Computed values

rhombohedral PbSc₂ZrO₆ [R32] / TPSS / formation energy from the elements: -2.89 eV per atom
tetragonal Ta₃Si₅ [P4/mmm] / GGA-PBEsol / formation energy from the elements: 0.00 eV per atom
trigonal Al₃P₂As [P3m1] / GW (G0W0@PBE) / calculated Eg^dir: 3.042 eV
tetragonal InGa₂AlAs₄ [P4̄m2] / r²SCAN (remark: without LO-TO splitting) / highest optical phonon frequency at Γ: 373 cm^-1
trigonal ZrSnTe₄ [P3m1] / PET-OMat-S (machine-learned potential) (remark: doubtful: it includes the strain energy of another functional's geometry) / formation energy from the elements: -0.49 eV per atom
tetragonal MnPt [P4/mmm] / GGA-PBEsol / mass density: 14.87 g/cm3 / ⟨dNN⟩: 2.684 Å / a: 2.743 Å / lattice parameter c: 3.710 Å / average distance from the Pt site to its 12 nearest neighbors: 2.704 Å; vs measured: a = 2.83, c = 3.665 Å (L1_0, primitive tetragonal cell)
Zn3Ge2 [P4/mbm], at 16 GPa / GGA-PBE / (V − V0)/V0: -16.53 %
BiInSe3, sheet, -0.8% biaxial strain in its plane / GGA-PBE / calculated Eg^dir: 1.493 eV
orthorhombic Cs₂Pt₃S₂Se₂ [Fmm2], -2% (001) biaxial strain / GGA-PBEsol / maximum first-shell bond length around platinum: 2.466 Å / εzz (z normal to the (001) plane): 2.494 %
hexagonal Nb₅N₆ [P6₃/mcm], -2.4% (101̄0) biaxial strain / GGA-PBE / volume: 10.8 Å³ per atom; vs measured: unstrained Nb5N6 (P63/mcm): volume 11.02 Å³/atom (diffraction)
tetragonal NbAs [I4₁md], ε = +3% along [100], all other strain components zero / GGA-PBE / strain energy Es: 12.38 meV atom⁻¹ / longitudinal stress in uniaxial tension (+) or compression (−): 7.160 GPa
trigonal PbZn₂SSe₂ [P3̄m1] / revPBE / DOS near EF (about ±0.2 eV): 0.053 states/eV per atom